First-principles data

formula, space group, system, theory, remark, result, measured
UIrAl intermetallic, P-62m, -, r2SCAN, -, "maximum on-site magnetic moment 1.93 Bohr magnetons; net magnetization 0.00 T; spin polarization ratio at the Fermi energy (absolute value) 0.00 %; lowest energy among non-FM spin configurations, referenced to FM -10 meV per magnetic atom", "ordered moment 0.93 μB (for U, neutron diffraction), saturation moment per atom 0.32 μB (magnetization)"
La5Pb4 intermetallic, Pnma, (010) facet, r2SCAN, -, WF 4.10 eV, -
Bi3Mn2O6Cl, P2/c, (010) facet, the study of adsorption in HSE06+D4 (starting from r2SCAN's structures), -, adsorption energy E_ads of CO calculated using HSE06 with the D4 dispersion correction -0.17 eV, -
Fe2CoPt5 intermetallic, Pbam, -, r2SCAN, -, lowest antisite pair formation energy 0.13 eV, -
GaAl4Sb5 (gallium aluminum antimonide), R3m, -, HSE06, -, calculated band-gap energy 1.33 eV, "Al0.8Ga0.2Sb (alloy, F-43m): band gap 1.49 eV (300 K, cast ingot, p-type 8.6e17 to 2.8e18 cm-3, optical)"
Cr8HfMo7F48 (chromium hafnium molybdenum fluoride), R-3, -, r2SCAN+U, -, rigidity modulus 28 GPa; Young modulus 64 GPa, -
Ba3TaNbO7 (barium tantalum niobium oxide), I4mm, -, r2SCAN, -, atomic volume 15.1 Å³/atom, -
Sc3Ir2In3 intermetallic, P-62m, -, "r2SCAN, for its lowest face", -, surface energy 1.25 J/m2; work function 4.00 eV, -
CdIn2SnP4, I-42m, (001) surface, r2SCAN, may be polar, surface energy γ 0.84 J/m2, -
Mo3MnB4 (molybdenum manganese boride), Pmm2, "(111) facet, slab: large", "learned potential, on a structure that it relaxed and DFT didn't", -, "H adsorption energy from a machine-learned potential (geometry optimized with that potential, not DFT) -0.478 eV", -
tetragonal perovskite strontium hafnate, -, (112) facet, r2SCAN+rVV10, -, surface energy γ 1.72 J/m2, -
AgSn2Se3 (silver tin selenide), C2/m, (11-2) facet, r2SCAN+rVV10, -, surface energy γ 0.45 J/m2, -